Simulation summary

Task: estimate the SevenNet-0 (machine-learned potential) result for wurtzite ZnSe (P63mc).
Answer: V/N 23.7 Å³/atom
In the lab, ZnSe (P63mc) shows a volume of 22.39 Å³/atom (diffraction).

Task: estimate the PBEsol+U result for KMgNiO6I (P312).
Answer: magnetic moment per atom 0.20 μB/atom

Q: What does PBE give for C2O10Si3 (C2) (remark: doubtful)?
A: The hole conductivity effective mass (directional harmonic mean) is 4.053 m_e.

Task: estimate the CHGNet 0.3.0 (machine-learned potential) result for W4Mo3N7 (P-6m2) (+2.4% biaxial strain in the (11-20) plane).
Answer: elastic strain energy 13.66 meV/atom and average in-plane stress (tensile positive) 8.015 GPa

Q: What does r²SCAN give for Ge3SiO8 (Cmmm) (+0.5% biaxial strain in the (100) plane)?
A: The electron effective mass is 0.30 m_e.

Q: What does r²SCAN give for Cs2Mn4O9 (I-42d)?
A: The magnetic moment per atom is 0.80 μB/atom.

Q: What does LDA give for MoC (P3m1) (+3% biaxial strain in the (0001) plane) (remark: doubtful)?
A: The elastic strain energy is 37.44 meV/atom.

Q: What does GW (G0W0 from PBE) give for 2H-SnS2 (P-3m1) (+2% biaxial strain in the (0001) plane)?
A: The computed band gap Eg is 1.82 eV.
When unstrained SnS2 (CdI2 type, berndtite, P-3m1) is measured, the band gap is 2.2 eV.

Q: What does HSE06@PBE give for CdO4Zn3 (Cm) (+1.5% isotropic strain within the (001) plane)?
A: The computed minimum direct band gap is 1.850 eV.
In experiments on CdO4Zn3 (alloy, P63mc), the band gap is 2.46 eV (film, near-band-edge luminescence).

Task: estimate the PBEsol result for Al2LaLuO6 (Imm2).
Answer: unit-cell parameter a 5.282 angstrom, b 7.455 angstrom, cell length c 5.287 angstrom, calculated density 7.399 g cm⁻³ and average nearest-neighbor distance 1.973 angstrom

Task: estimate the RPBE result for AgAl5Se8 (F-43m).
Answer: ΔEf -0.77 eV per atom

Q: What does PBE+D3(BJ) give for Ga4Te3S (P3m1)?
A: The minimum optical phonon frequency ω_min at the Γ point (imaginary modes negative) is 23.48 cm⁻¹.